{"formula": "Pt2ZnGe2", "sg": "P-3m1", "case": "at a pressure of 2 GPa", "xc": "HSE03", "V/N [Å³ per atom]": 16.6}
{"formula": "C14H4F6N4", "sg": "P-1", "xc": "rVV10", "V/N [Å³ per atom]": 10.7, "experiment": "volume = 11.05 Å³/atom (100 K, diffraction)"}
{"formula": "Fe2Pd8Co", "sg": "C2/m", "xc": "PBEsol", "N(E) within ~0.4 eV of E_F [states/eV per atom]": 1.012, "spin polarization near E_F [%]": -51.65, "largest local magnetic moment (spin contribution) [μ_B]": 3.134}
{"formula": "argyrodite-type Li6PSe5Cl", "xc": "PBEsol", "remark": "without LO-TO splitting", "highest Γ-point phonon frequency [1/cm]": 500}